Computed values

ordered GaP<sub>0.75</sub>As<sub>0.25</sub> (P-4m2), -0.8% (001) biaxial strain by DFT (LDA) -> lattice constant a 3.825 Å, lattice constant c 10.96 Å, density 4.627 g/cm³, mean distance to the nearest neighbour 2.345 Å, shortest distance from Ga to its first shell of neighbours 2.337 Å, longest distance from Ga to its first shell of neighbours 2.397 Å
MgSn5O6 (P4mm), -0.8% biaxial strain in the (001) plane by r2SCAN+D3(BJ) -> lattice constant a 3.789 Å, lattice constant c 14.33 Å, density 5.760 g/cm³, mean distance to the nearest neighbour 2.145 Å, shortest distance from Sn to its first shell of neighbours 2.190 Å, longest distance from Sn to its first shell of neighbours 2.242 Å
PtPd2NiSi4 (Pm), -0.75% biaxial strain in the (001) plane by DFT-PBE -> lattice constant a 5.478 Å, lattice constant b 3.477 Å, lattice constant c 6.034 Å, density 8.366 g/cm³, mean distance to the nearest neighbour 2.393 Å, shortest distance from Ni to its first shell of neighbours 2.358 Å
Zn<sub>3</sub>PSb (P3m1), at 2 GPa by DFT-PBEsol -> lattice constant a 3.924 Å, lattice constant c 6.829 Å, density 6.362 g/cm³, mean distance to the nearest neighbour 2.503 Å, mean distance from the Zn site to its first shell of neighbours 2.702 Å
MnNi<sub>2</sub>Cu (Cmmm), -0.5% uniaxial strain parallel to [100] by DFT (LDA) -> lattice constant a 4.953 Å, lattice constant b 6.935 Å, lattice constant c 2.449 Å, density 9.312 g/cm³, mean distance to the nearest neighbour 2.449 Å, shortest distance from Mn to its first shell of neighbours 2.449 Å
Nb<sub>4</sub>AlC<sub>3</sub> (P6<sub>3</sub>/mmc), +0.75% uniaxial strain parallel to [1-100] by DFT-PBEsol -> lattice constant a 3.136 Å, lattice constant c 24.07 Å, density 7.072 g/cm³, mean distance to the nearest neighbour 2.267 Å, shortest distance from C to its first shell of neighbours 2.149 Å, longest distance from C to its first shell of neighbours 2.245 Å [observed: unstrained Nb4AlC3 (P63/mmc): a = 3.13, c = 24.121 Å (powder, X-ray diffraction), density = 7.06 g/cm³ (theoretical density from lattice parameters)]
ordered Li<sub>2</sub>TiSi<sub>0.5</sub>Ge<sub>0.5</sub>O<sub>5</sub> (P-4m2) by DFT-PBEsol -> lattice constant a 6.505 Å, lattice constant c 4.403 Å, density 3.425 g/cm³, mean distance to the nearest neighbour 1.772 Å
ordered SnS<sub>0.5</sub>Se<sub>1.5</sub> (P-3m1) by r2SCAN+D3(BJ) -> lattice constant a 3.785 Å, lattice constant c 24.60 Å, density 5.512 g/cm³, mean distance to the nearest neighbour 2.670 Å, shortest distance from S to its first shell of neighbours 2.609 Å, longest distance from S to its first shell of neighbours 2.609 Å
InGa2Bi3 (P3m1), -1.6% biaxial strain in the (0001) plane by DFT-PBEsol -> lattice constant a 4.488 Å, lattice constant c 11.39 Å, density 7.369 g/cm³, mean distance to the nearest neighbour 2.760 Å, shortest distance from Bi to its first shell of neighbours 2.735 Å, longest distance from Bi to its first shell of neighbours 2.895 Å
Cu2SeSO8 (Amm2) by DFT-PBEsol -> lattice constant a 6.492 Å, lattice constant b 5.385 Å, lattice constant c 7.892 Å, density 4.406 g/cm³, mean distance to the nearest neighbour 1.640 Å
ordered SnS<sub>0.25</sub>Se<sub>0.75</sub> (Pm) by rev-vdW-DF2 (remark: doubtful) -> lattice constant a 4.462 Å
Hf<sub>2</sub>N<sub>2</sub>S (P-3m1) by DFT-PBEsol -> lattice constant a 3.553 Å, lattice constant c 6.344 Å, density 9.983 g/cm³, mean distance to the nearest neighbour 2.235 Å
BC<sub>2</sub>N (P222<sub>1</sub>) by DFT-PBEsol -> lattice constant a 3.582 Å, lattice constant b 3.632 Å, lattice constant c 3.587 Å, density 3.475 g/cm³, mean distance to the nearest neighbour 1.547 Å, shortest distance from B to its first shell of neighbours 1.572 Å
ordered Al<sub>0.25</sub>Ga<sub>0.75</sub>Te<sub>0.375</sub>Se<sub>0.375</sub>S<sub>0.25</sub> (Pm) by r2SCAN+D3(BJ) -> lattice constant a 6.625 Å, lattice constant b 3.838 Å, lattice constant c 16.39 Å, density 4.607 g/cm³, mean distance to the nearest neighbour 2.453 Å, β of the conventional cell 90.90 °
Y3TaO7 (Cmcm), +1% biaxial strain in the (001) plane by DFT-PBE -> lattice constant a 7.529 Å, lattice constant b 10.65 Å, lattice constant c 7.460 Å, density 6.213 g/cm³, mean distance to the nearest neighbour 2.112 Å, shortest distance from Y to its first shell of neighbours 2.214 Å
ordered Si<sub>0.5</sub>Ge<sub>2.5</sub>N<sub>4</sub> (Pm), +0.75% (001) biaxial strain by DFT-r2SCAN -> lattice constant a 8.025 Å, lattice constant b 3.075 Å, lattice constant c 7.960 Å, density 4.924 g/cm³, mean distance to the nearest neighbour 1.810 Å, shortest distance from N to its first shell of neighbours 1.735 Å